RuLa₂CaO₆ (space group P2₁/c), Ag atom occupying a Ca lattice site, on 1 of 4 sublattice sites; r2SCAN; lattice constant a: 5.675 Å; lattice constant b: 5.943 Å; lattice constant c: 9.896 Å; mean distance from the doped site to its 6 nearest neighbours: 2.373 Å; change in volume per atom: 0.333 %
ZnSnGe2O7 (space group C2), Sb substituting for Sn, 1 in 4; r2SCAN; lattice constant a: 6.703 Å; lattice constant b: 8.486 Å; lattice constant c: 4.928 Å; mean distance from the doped site to its 6 nearest neighbours: 2.028 Å; change in volume per atom: 0.920 %
BiTeS₂O (space group P4/nmm); r2SCAN; lattice constant a: 3.965 Å; lattice constant c: 13.29 Å
W₅V₂C₂N₅ (space group P3m1), Ti atom occupying a W lattice site (site 3 of 5), 20% Ti substitution; r2SCAN; lattice constant a: 2.857 Å; lattice constant c: 19.39 Å; mean distance from the doped site to its 6 nearest neighbours: 2.182 Å; change in volume per atom: -0.288 %
C₇NH₃Se (space group P1); r2SCAN+D3(BJ) (remark: doubtful: two programs disagree under rVV10); lattice constant a: 3.905 Å; lattice constant b: 5.968 Å; lattice constant c: 12.21 Å
Al3C (space group R-3m); r2SCAN; lattice constant a: 3.052 Å; lattice constant c: 19.84 Å
Nb₄Ta₃N₇ (space group Amm2), C atom occupying a N lattice site (site 1 of 7), 14.3% C substitution; r2SCAN; lattice constant a: 2.875 Å; lattice constant b: 2.960 Å; lattice constant c: 35.90 Å; mean distance from the doped site to its 6 nearest neighbours: 2.236 Å; change in volume per atom: 0.771 %
PdPt₂Co₅ (space group Pmm2), Ag atom occupying a Pt lattice site (next to 6 Co, 4 Pd and 2 Pt), on 1 of 8 sublattice sites; PBEsol; lattice constant a: 3.693 Å; lattice constant b: 3.700 Å; lattice constant c: 7.201 Å; mean distance from the doped site to its 12 nearest neighbours: 2.686 Å; change in volume per atom: 0.307 %
ZnSc₃N₂ (space group P6₃/mmc), Mg atom occupying a Zn lattice site, on 1 of 8 sublattice sites; PBEsol; lattice constant a: 3.167 Å; lattice constant c: 19.56 Å; mean distance from the doped site to its 12 nearest neighbours: 3.129 Å; change in volume per atom: 1.199 %
α-MoNiO₄, Pt atom occupying a Mo lattice site (site 1 of 2), on 1 of 4 sublattice sites; r2SCAN; lattice constant a: 9.472 Å; lattice constant b: 8.683 Å; lattice constant c: 7.721 Å; mean distance from the doped site to its 4 nearest neighbours: 1.932 Å; change in volume per atom: -0.692 %
B2 CoAl (space group Pm-3m), Au substituting for Al, 1 in 16; r2SCAN; lattice constant a: 2.839 Å; mean distance from the doped site to its 8 nearest neighbours: 2.529 Å; change in volume per atom: 1.729 %
Y₃LaSi₄ (space group Cm); r2SCAN; lattice constant a: 8.769 Å; lattice constant b: 12.85 Å; lattice constant c: 6.839 Å; density: 4.710 g/cm³; mean distance to the nearest neighbour: 2.735 Å; β of the conventional cell: 108.5 °
CaB₂C₂ (space group I4/mcm); HSE06; lattice constant a: 5.336 Å; lattice constant c: 7.422 Å; density: 2.695 g/cm³; mean distance to the nearest neighbour: 1.765 Å; shortest distance between two atoms: 1.523 Å; vs measured: a = 5.373, c = 7.415 Å (X-ray powder diffraction)
A15 AuNb₃, Ca atom occupying a Nb lattice site, on 1 of 24 sublattice sites; r2SCAN; lattice constant a: 5.240 Å; mean distance from the doped site to its 14 nearest neighbours: 3.101 Å; change in volume per atom: 1.348 %
Sn₃Ge₄Si₅ (space group Pm), C atom occupying a Ge lattice site (next to 2 Ge and 2 Si), on 1 of 8 sublattice sites; r2SCAN; lattice constant a: 7.031 Å; lattice constant b: 4.024 Å; lattice constant c: 9.924 Å; mean distance from the doped site to its 4 nearest neighbours: 2.152 Å; change in volume per atom: -4.226 %
BiCu₂La₃O₈ (space group P4mm); r2SCAN; lattice constant a: 3.974 Å; lattice constant c: 12.61 Å